DFT results

Q: What does r²SCAN give for Ga2SiO4 [Pna21, orthorhombic]?
A: The rigidity modulus is 25 GPa and the tensile modulus is 61 GPa.

Task: estimate the PBEsol result for Ti35N36 (titanium nitride) [P3m1, trigonal].
Answer: rigidity modulus 195 GPa and tensile modulus 481 GPa

Q: What does r2SCAN+rVV10 give for PbZn2O4 (lead zinc oxide) [P4122, tetragonal]?
A: The rigidity modulus is 53 GPa and the tensile modulus is 142 GPa.

Q: What does r²SCAN give for intermetallic LiMgNi2Al3 [I4mm, tetragonal]?
A: The rigidity modulus is 44 GPa and the tensile modulus is 107 GPa.

Q: What does r²SCAN give for HfNd2BO2N3 [Pnma, orthorhombic]?
A: The rigidity modulus is 74 GPa and the tensile modulus is 193 GPa.

Task: estimate the r²SCAN result for BeMgLiSi2B11 [Cmc21, orthorhombic].
Answer: rigidity modulus 134 GPa and tensile modulus 313 GPa

Task: estimate the r²SCAN result for TiNi14Si (titanium nickel silicide) [C2/m, monoclinic].
Answer: rigidity modulus 90 GPa and tensile modulus 237 GPa

Task: estimate the r2SCAN+U+rVV10 result for Li2Fe2O3 (lithium iron oxide) [C2, monoclinic].
Answer: rigidity modulus 63 GPa and tensile modulus 164 GPa

Task: estimate the r²SCAN result for Al18Mg5Na2O32F2 [R-3m, rhombohedral].
Answer: rigidity modulus 59 GPa and tensile modulus 154 GPa

Task: estimate the r2SCAN+U+rVV10 result for Ga2CuSi4O12 [C2, monoclinic].
Answer: rigidity modulus 29 GPa and tensile modulus 76 GPa

Task: estimate the r2SCAN+rVV10 result for HgPtS2 [P21/c].
Answer: rigidity modulus 24 GPa and tensile modulus 63 GPa

Task: estimate the r2SCAN+U+rVV10 result for Cu4GeO6 [C2, monoclinic].
Answer: rigidity modulus 20 GPa and tensile modulus 52 GPa

Q: What does r2SCAN+rVV10 give for Sr4GeTe2 [I-42d, tetragonal]?
A: The rigidity modulus is 21 GPa and the tensile modulus is 53 GPa.

Q: What does r²SCAN give for intermetallic Ta7Ru16Al9 [P4/mmm, tetragonal]?
A: The rigidity modulus is 137 GPa and the tensile modulus is 349 GPa.

Task: estimate the r²SCAN result for Bi2Zr5O13 (bismuth zirconium oxide) [P21/c, monoclinic].
Answer: rigidity modulus 65 GPa and tensile modulus 162 GPa

Task: estimate the PBEsol result for Zr2InC MAX phase [P63/mmc].
Answer: rigidity modulus 89 GPa and tensile modulus 217 GPa

Q: What does r2SCAN+rVV10 give for InRa2Sb2F [P-4m2, tetragonal]?
A: The rigidity modulus is 25 GPa and the tensile modulus is 62 GPa.

Q: What does r²SCAN give for SnBeLiPN4 [Pc, monoclinic]?
A: The rigidity modulus is 107 GPa and the tensile modulus is 263 GPa.

Task: estimate the r²SCAN result for Co11Ga [P-3m1].
Answer: rigidity modulus 56 GPa and tensile modulus 153 GPa

Task: estimate the r2SCAN+rVV10 result for ordered PtSnTe0.75S0.25 [R3, rhombohedral].
Answer: rigidity modulus 60 GPa and tensile modulus 154 GPa

In the lab, CsCaF3 (Pm-3m) shows a shear modulus of 30.6 GPa (Voigt average of measured elastic constants).
Q: What does r²SCAN give for cubic perovskite cesium calcium fluoride?
A: The rigidity modulus is 31 GPa and the tensile modulus is 78 GPa.

Task: estimate the r²SCAN result for MgReB4 (magnesium rhenium boride) [Pbam, orthorhombic].
Answer: rigidity modulus 148 GPa and tensile modulus 364 GPa

Task: estimate the r²SCAN result for LaY2Al3O9 [Pnma].
Answer: rigidity modulus 123 GPa and tensile modulus 307 GPa

Task: estimate the r2SCAN+U result for Sr12CoMo11O48 (strontium cobalt molybdenum oxide) [C2, monoclinic].
Answer: rigidity modulus 35 GPa and tensile modulus 90 GPa